Computed values

Within PET-OMat-S (machine-learned potential), Na₂TlPSe₄ (I4̄2m, #121) (at 2 GPa) (remark: without LO-TO splitting) is found to have a highest phonon wavenumber at q = 0 (without LO–TO splitting) of 412 cm⁻¹.
Within r²SCAN, CaBiS₃ (C2/m, #12) (remark: without LO-TO splitting) is found to have a highest phonon wavenumber at q = 0 (without LO–TO splitting) of 422 cm⁻¹.
Within LDA, CaBi₂S₄ (R3̄m, #166) (remark: without LO-TO splitting) is found to have a highest phonon wavenumber at q = 0 (without LO–TO splitting) of 278 cm⁻¹.
Within MACE-MPA-0 (machine-learned potential), ScIn₃N₄ (P4̄3m, #215) (remark: without LO-TO splitting) is found to have a highest phonon wavenumber at q = 0 (without LO–TO splitting) of 594 cm⁻¹.
Within GGA-PBEsol, ZnSbS (Pmn21) (remark: without LO-TO splitting) is found to have a highest phonon wavenumber at q = 0 (without LO–TO splitting) of 353 cm⁻¹.
Within r²SCAN, cubic double perovskite Ba₂MgWO₆ (remark: without LO-TO splitting) is found to have a highest phonon wavenumber at q = 0 (without LO–TO splitting) of 813 cm⁻¹. Experiment gives it a highest zone-centre phonon of 812 cm⁻¹ (powder, Raman).
Within GGA-PBEsol, Li₃Tl (Fm3̄m, #225) (+1% biaxial strain in the (111) plane) (remark: without LO-TO splitting) is found to have a highest phonon wavenumber at q = 0 (without LO–TO splitting) of 351 cm⁻¹.
Within r²SCAN, AgZn2InO4 (I-42m) (-1% uniaxial strain along [110]) (remark: without LO-TO splitting) is found to have a highest phonon wavenumber at q = 0 (without LO–TO splitting) of 577 cm⁻¹.
Within r²SCAN, Ni₄Au (R3̄m, #166) (at 6 GPa) (remark: without LO-TO splitting) is found to have a highest phonon wavenumber at q = 0 (without LO–TO splitting) of 300 cm⁻¹.
Within GGA-PBEsol, ZnLaScCd (I4̄m2, #119) (on the lattice of MgLaScCd) (remark: without LO-TO splitting) is found to have a highest phonon wavenumber at q = 0 (without LO–TO splitting) of 136 cm⁻¹.
Within CHGNet 0.3.0 (machine-learned potential), AlBAs₂ (R3m, #160) (at 15 GPa) (remark: without LO-TO splitting) is found to have a highest phonon wavenumber at q = 0 (without LO–TO splitting) of 633 cm⁻¹.
Within r²SCAN, Rb₂ZnGeSe₄ (I4̄2m, #121) (-3% biaxial strain in the (100) plane) (remark: without LO-TO splitting) is found to have a highest phonon wavenumber at q = 0 (without LO–TO splitting) of 289 cm⁻¹.
Within PET-MAD-S 1.6 (machine-learned potential), BeZnSi₂Sb₄ (I4̄, #82) (remark: without LO-TO splitting) is found to have a highest phonon wavenumber at q = 0 (without LO–TO splitting) of 471 cm⁻¹.
HfNb₂O₇ (Pa3̄, #205) (at 2 GPa) was studied in GGA-PBEsol (remark: without LO-TO splitting), where its highest phonon wavenumber at q = 0 (without LO–TO splitting) equals 1000 cm⁻¹.
Within PBEsol+D3, BaAsH (P21/m) (remark: without LO-TO splitting) is found to have a highest phonon wavenumber at q = 0 (without LO–TO splitting) of 1825 cm⁻¹.
L12 NbRh₃ was studied in LDA (remark: without LO-TO splitting), where its highest phonon wavenumber at q = 0 (without LO–TO splitting) equals 221 cm⁻¹.
Cd₃HgZn₂Te₆ (Cm, #8) was studied in Stillinger-Weber (force field) (remark: without LO-TO splitting), where its highest phonon wavenumber at q = 0 (without LO–TO splitting) equals 262 cm⁻¹.
A15 V₃Au (on the lattice of V3Ga) was studied in MACE-MPA-0 (machine-learned potential) (remark: without LO-TO splitting), where its highest phonon wavenumber at q = 0 (without LO–TO splitting) equals 258 cm⁻¹.
LaNiSb (P6₃/mmc, #194) was studied in PET-OMat-S (machine-learned potential) (remark: without LO-TO splitting), where its highest phonon wavenumber at q = 0 (without LO–TO splitting) equals 207 cm⁻¹.
Within HSE, ZnCN₂ (I4̄2d, #122) (at 2 GPa) (remark: without LO-TO splitting) is found to have a highest phonon wavenumber at q = 0 (without LO–TO splitting) of 2150 cm⁻¹.
Within r²SCAN, NbAgCo₃Ni (R3m, #160) (+1.5% biaxial strain in the (0001) plane, other dimensions held) (remark: without LO-TO splitting) is found to have a highest phonon wavenumber at q = 0 (without LO–TO splitting) of 350 cm⁻¹.
CdZn4Se4Te (Imm2) was studied in GGA-PBEsol (remark: without LO-TO splitting), where its highest phonon wavenumber at q = 0 (without LO–TO splitting) equals 227 cm⁻¹.
HfRu₂B₂ (I4/mmm, #139) was studied in GGA-PBEsol (remark: without LO-TO splitting), where its highest phonon wavenumber at q = 0 (without LO–TO splitting) equals 549 cm⁻¹.
Within GGA-PBEsol, CdPb3Sn2S6 (Pm) (at 3 GPa) (remark: without LO-TO splitting) is found to have a highest phonon wavenumber at q = 0 (without LO–TO splitting) of 257 cm⁻¹.
Within HSE12s, CaMgSi (F4̄3m, #216) (remark: without LO-TO splitting) is found to have a highest phonon wavenumber at q = 0 (without LO–TO splitting) of 278 cm⁻¹.
TaRhPt (Imm2) was studied in PET-OMAD-S (machine-learned potential) (remark: without LO-TO splitting), where its highest phonon wavenumber at q = 0 (without LO–TO splitting) equals 194 cm⁻¹.
Within SOGGA, Sr2CaSe3 (P-3m1) (remark: without LO-TO splitting) is found to have a highest phonon wavenumber at q = 0 (without LO–TO splitting) of 231 cm⁻¹.
BeNa₂SnS₄ (I4̄, #82) was studied in GGA-PBEsol (remark: without LO-TO splitting), where its highest phonon wavenumber at q = 0 (without LO–TO splitting) equals 537 cm⁻¹.
Ba₃In₂As₃P (C2, #5) (at 4 GPa) was studied in GGA-PBEsol (remark: without LO-TO splitting), where its highest phonon wavenumber at q = 0 (without LO–TO splitting) equals 323 cm⁻¹.
Within WC, KScTe2 (R-3m) (remark: without LO-TO splitting) is found to have a highest phonon wavenumber at q = 0 (without LO–TO splitting) of 243 cm⁻¹.
Al5P4As (I-4m2) (at 1 GPa) was studied in r²SCAN (remark: without LO-TO splitting), where its highest phonon wavenumber at q = 0 (without LO–TO splitting) equals 485 cm⁻¹.
Within PET-OMat-S (machine-learned potential), Ni₆AlAs (P4/mmm, #123) (remark: without LO-TO splitting) is found to have a highest phonon wavenumber at q = 0 (without LO–TO splitting) of 327 cm⁻¹.